Crystal & Symmetry & Theory & Remark & Bulk modulus [GPa] & experiment \\
\hline
HfTi$_{2}$TaSi$_{8}$ & Pm, No. 6 & PET-MAD-S 1.6 (machine-learned potential) & - & 141 & - \\
NiAs-type aluminum arsenide & P6$_{3}$/mmc, No. 194 & GFN1-xTB (tight binding) & doubtful: it relaxed to a cell whose proportions differ from the given one's by over 8% & 85 & bulk modulus = 73 GPa (NiAs type, high-pressure phase, extrapolated to zero pressure, EDXD) \\
NaZnP & P4/nmm, No. 129 & MACE-MPA-0 (machine-learned potential) & - & 46 & - \\
MnNbBi$_{2}$ & P$\bar{3}$m1, No. 164 & PET-OMat-S (machine-learned potential) & - & 55 & - \\
AuCu$_{3}$Sn$_{4}$ & C2/m, No. 12 & PET-MAD-S 1.6 (machine-learned potential) & - & 84 & - \\
hcp cadmium & - & r²SCAN+SOC & - & 49 & bulk modulus = 46.7 GPa (298 K, isothermal) \\
MgH2TeO5 & C2/c & SevenNet-l3i5 (machine-learned potential) & - & 38 & - \\
WN (tungsten mononitride) & P6$_{3}$mc, No. 186 & rev-vdW-DF2 & - & 309 & WN (P-6m2): bulk modulus = 342 GPa (powder, hydrostatic volume compression) \\
Ni$_{4}$Au$_{3}$Ag$_{2}$Sn$_{3}$ & P$\bar{3}$m1, No. 164 & MACE-MPA-0 (machine-learned potential) & - & 112 & - \\
SnSi$_{2}$C$_{3}$ & I$\bar{4}$m2, No. 119 & DFT (PBEsol) & - & 189 & - \\
TiWCP & P$\bar{6}$m2, No. 187 & PET-MAD-S 1.6 (machine-learned potential) & - & 226 & - \\
Al$_{2}$TeO$_{6}$ & P$\bar{4}$2$_{1}$m, No. 113 & MACE-MPA-0+D3(BJ) (machine-learned potential) & - & 197 & - \\